Calculated properties

[PET-OMat-S (machine-learned potential)] trigonal Zn3Ni2MgSi2 [P3m1] (remark: without LO-TO splitting): highest phonon wavenumber at q = 0 (without LO–TO splitting) = 350 cm-1
[HSE06+D3] tetragonal CS2 [P4_2/mnm], +2.25% biaxial strain in (001), no Poisson relaxation (remark: without LO-TO splitting): highest phonon wavenumber at q = 0 (without LO–TO splitting) = 1554 cm-1; vs experiment: unstrained CS2 (Cmce): highest zone-centre phonon 1530 cm⁻¹ (ATR infrared)
[DFT-PBEsol] rhombohedral Ti2Sc3N4 [R-3m] (remark: without LO-TO splitting): highest phonon wavenumber at q = 0 (without LO–TO splitting) = 618 cm-1
[MACE-MPA-0 (machine-learned potential)] tetragonal GaCd2LiTe4 [I-4] (remark: without LO-TO splitting): highest phonon wavenumber at q = 0 (without LO–TO splitting) = 310 cm-1
[PET-OMAD-S (machine-learned potential)] Zn2InP2 [I4/mmm] (remark: without LO-TO splitting): highest phonon wavenumber at q = 0 (without LO–TO splitting) = 259 cm-1
[DFT-r2SCAN] monoclinic As2InSe4Cl [C2/m] (remark: without LO-TO splitting): highest phonon wavenumber at q = 0 (without LO–TO splitting) = 239 cm-1
[rVV10] C16H22Br6F2N2Pb [P-1] (remark: without LO-TO splitting): highest phonon wavenumber at q = 0 (without LO–TO splitting) = 3178 cm-1
[PET-OMat-S (machine-learned potential)] hexagonal Hg3S2Se [P6_3mc] (remark: without LO-TO splitting): highest phonon wavenumber at q = 0 (without LO–TO splitting) = 251 cm-1